crystal  space group  case  method  remark  result  measured
In4P3As  Pmm2  -  PET-MAD-S 1.6 (machine-learned potential)  -  frequency of the lowest Γ-point optical mode (negative values denote imaginary frequencies) 54.84 cm⁻¹  -
B2 CoAl  Pm-3m  -  GGA-PBE  -  volumetric mass density 6.169 g cm⁻³; mean nearest-neighbour (NN) spacing 2.467 Å; unit-cell parameter a 2.849 Å; average nearest-neighbor distance at the 8-coordinate Co site 2.467 Å  density 6.14 g/cm³ (B2, from lattice parameters), a = 2.86 Å (CsCl type)
ordered Ga0.5Al0.5N  P3m1, no. 156  uniaxial strain ε = +1% along [0001]  GGA-PBEsol  -  strain energy per atom 1.121 meV per atom; σ_uniaxial (tensile > 0) 3.420 GPa  -
3C-SiC  F-43m  -0.5% uniaxial strain along [001]  MEAM (force field)  without LO-TO splitting  highest-frequency Γ mode without LO–TO splitting 1144 cm⁻¹  unstrained SiC (3C (zinc blende), F-43m): highest zone-centre phonon 797.5 cm⁻¹ (292 K, FTIR reflectance)